Simulation summary

rock-salt NaBr [Fm-3m] by GGA-PBE → calculated bandgap 4.06 eV; vs lab value: band gap = 7.4 eV
Be2Ru [P63/mmc] by GGA-PBEsol → crystal density 7.042 g/cm³, mean distance to the closest neighbouring atom 2.252 Å, unit-cell edge length a 4.309 Å, lattice parameter c 6.987 Å, average distance from the Ru site to its 16 nearest neighbors 2.547 Å
LiMn2O3 [C2/c], +2% biaxial strain in the (100) plane by GGA-PBEsol (remark: not the ground state) → unit-cell edge length a 5.252 Å, b lattice parameter 8.697 Å, lattice parameter c 9.984 Å, crystal density 4.828 g/cm³, mean distance to the closest neighbouring atom 2.013 Å, shortest bond length from Li to its first coordination sphere 2.135 Å
γ-TiCu [P4/nmm], -2% strain applied along the [001] axis by GGA-PBE → atomic volume 14.4 Å³ per atom; vs lab value: unstrained TiCu (P4/nmm): volume = 14.22 Å³/atom (diffraction)